| Compound | Symmetry | System | Functional | Remark | Result | observed |
|---|---|---|---|---|---|---|
| HfZr2N3 | Cm | - | GGA-PBEsol | - | E_form -1.9 eV atom⁻¹ | - |
| Pb2SeTe | R-3m | at 0.5 GPa | GGA-PBEsol | without LO-TO splitting | ω_max(Γ) 125 cm-1 | - |
| ordered TiSn0.5Ge0.5O4 | Cmm2 | fixed Si2SnGeO8 cell | TPSS | - | harmonic mean of the directional hole effective masses 1.434 mₑ | - |
| SnSi5 | Imm2 | (001)-plane biaxial strain: -3% | GGA-PBEsol | - | frequency of the lowest Γ-point optical mode (negative values denote imaginary frequencies) 75.22 cm-1 | - |
| HfZrGe2O8 | I-4 | -4.5% biaxial strain in the (001) plane | MACE-MPA-0 (machine-learned potential) | - | E(ε) − E(0) 60.04 meV per atom; average of the two in-plane principal stresses (tension taken as positive) -20.33 GPa | - |
| TiFeCoNi | P4mm | - | SevenNet-0 (machine-learned potential) | - | frequency of the lowest Γ-point optical mode (negative values denote imaginary frequencies) 168.6 cm-1 | - |
| fluorite-type nickel disilicide | - | [001], [110] shear strain component = +1.8% | PET-OMat-S (machine-learned potential) | - | E(ε) − E(0) 0.605 meV per atom; tangential stress 0.854 GPa | - |
| CsKGe2Br6 | Pm | -2% uniaxial strain along [100] | r²SCAN | - | cell volume per atom 36 Å3/atom | - |
| zinc germanium nitride | R3m | (0001)-plane biaxial strain: +1.6% | PET-OMAD-S (machine-learned potential) | without LO-TO splitting | ω_max(Γ) 750 cm-1 | unstrained ZnGeN2 (Pna21): highest zone-centre phonon 785.9 cm⁻¹ (single crystal, polarized micro-Raman) |
| ordered GaTe0.5Se0.5 | P-6m2 | at p = 3 GPa | PBE0@PBE | - | theoretical band gap 1.5 eV | GaTe0.5Se0.5 (alloy, monoclinic, C2/m): band gap 1.8 eV (nanostructure, photoluminescence) |
| Fe9CoPtPd | Pm | uniaxial strain ε = -0.8% along [001] | GGA-PBEsol | - | theoretical band gap 0.0 eV | - |
| AlBNSb | P-6m2 | - | PBE+D3(BJ) | doubtful; without LO-TO splitting | ω_max(Γ) 931 cm-1 | - |
| cobalt(II) telluride | P63/mmc | (0001)-plane biaxial strain: -0.75% | r2SCAN+SOC | - | cell volume per atom 17 Å3/atom | - |
| ordered CdGa1.5Al1.5 | P-4m2 | - | GGA-PBEsol | - | near-Fermi-level density of states (DOS, window half-width ≈ 0.2 eV) 0.374 states/eV per atom | - |
| lanthanum yttrium oxide | P3m1 | uniaxial strain ε = +2.4% along [1-100] | GGA-PBE | without LO-TO splitting | ω_max(Γ) 479 cm-1 | - |
| CdHgZnTe3 | P3m1 | - | Stillinger-Weber (force field) | - | VRH shear modulus G 18.19 GPa; modulus of elasticity (Hill average) 48.30 GPa; single-crystal elastic constant C11 77.01 GPa; single-crystal elastic constant C12 35.74 GPa; single-crystal elastic constant C13 31.13 GPa; single-crystal elastic constant C33 70.63 GPa | - |
| ordered W0.5Mo0.5S1.25Se0.75 | Pm | - | GFN1-xTB (tight binding) | - | cell volume per atom 18 Å3/atom | - |
| ordered MoSe0.5S1.5 | - | two-dimensional (2D) nanosheet, -0.8% uniaxial strain along the shortest lattice vector | PET-MAD-S 1.6+D3(BJ) (machine-learned potential) | - | E(ε) − E(0) 0.770 meV per atom; 2D uniaxial stress σ (positive in tension) -1.022 N/m | - |
| YSc2N3 | Immm | uniaxial strain ε = +1% along [100] | GGA-PBEsol | without LO-TO splitting | ω_max(Γ) 540 cm-1 | - |
| LiIrGa2 | Fm-3m | -1.5% biaxial strain in the (001) plane | GGA-PBEsol | - | near-Fermi-level density of states (DOS, window half-width ≈ 0.2 eV) 0.384 states/eV per atom; average v_F 8.121 10⁵ m/s; E(ε) − E(0) 1.040 meV per atom; average of the two in-plane principal stresses (tension taken as positive) -0.861 GPa | - |
| Ga3Al4P2As5 | Cm | -1% biaxial strain in the (010) plane | PET-OMat-S (machine-learned potential) | - | cell volume per atom 22 Å3/atom | - |
| FeNbSe4 | P-6m2 | - | rev-vdW-DF2 | - | cell volume per atom 20 Å3/atom | - |
| Sn3SiO8 | R-3 | +2% uniaxial strain along [11-20] | r²SCAN | - | cell volume per atom 10 Å3/atom | - |
| Ti2P4Te | P-6m2 | - | PET-MAD-S 1.6 (machine-learned potential) | - | frequency of the lowest Γ-point optical mode (negative values denote imaginary frequencies) -212.5 cm-1 | - |
| Li2TaSbO6 | R-3 | - | GGA-PBEsol | - | single-crystal elastic constant C13 109.7 GPa; single-crystal elastic constant C33 287.8 GPa; single-crystal elastic constant C44 123.5 GPa; Poisson's ratio (Hill) 0.226; longitudinal wave velocity of the polycrystalline aggregate 6.733 km/s; polycrystalline transverse sound velocity 4.008 km/s | - |
| CoCu2Sn | P4mm | - | GGA-PBEsol | - | magnetic moment 0.2 μB per atom | - |
| NiCuAl2 | Imm2 | uniaxial strain ε = +0.5% along [001] | PW91 | - | theoretical band gap 0.0 eV | - |
| BaAu2O4 | I41/a | - | GGA-PBEsol | doubtful | harmonic mean of the directional hole effective masses 2.253 mₑ | - |
| HgCaSTe | P4/mmm | at p = 1.5 GPa | PET-OMat-S (machine-learned potential) | - | cell volume per atom 27 Å3/atom | - |
| Rb3ScCl6 | Fm-3m | - | GGA-PBEsol | doubtful | m_e* 2.20 mₑ | - |
| VTa2NbN4 | P3m1 | at p = 1.5 GPa | r²SCAN | - | cell volume per atom 12 Å3/atom | - |
| TaRu2Ag | Fm-3m | at p = 15 GPa | LDA+SOC | - | near-Fermi-level density of states (DOS, window half-width ≈ 0.2 eV) 1.191 states/eV per atom; average v_F 3.300 10⁵ m/s | - |